PbBrF [P4/nmm]; RPBE (remark: it relaxed far from the starting structure); elastic stiffness c33 2.1 GPa; elastic stiffness c44 0.6 GPa; elastic stiffness c66 14.1 GPa
Pb5Ge3O11 [P3]; PBE0; elastic stiffness c33 70.2 GPa; elastic stiffness c44 18.7 GPa; elastic stiffness c66 20.4 GPa; vs measured: C33 94.2 GPa (298 K, ultrasonic), C44 22.4 GPa (298 K, ultrasonic pulse superposition), C66 21.3 GPa (298 K, ultrasonic pulse superposition)
K2Mg(CO3)2 (potassium magnesium carbonate) [R-3m]; r²SCAN0; elastic stiffness c33 65.8 GPa; elastic stiffness c44 11.0 GPa; elastic stiffness c66 64.4 GPa
K2Ca(CO3)2 [R-3m]; r²SCAN+rVV10; elastic stiffness c33 57.7 GPa; elastic stiffness c44 12.3 GPa; elastic stiffness c66 46.1 GPa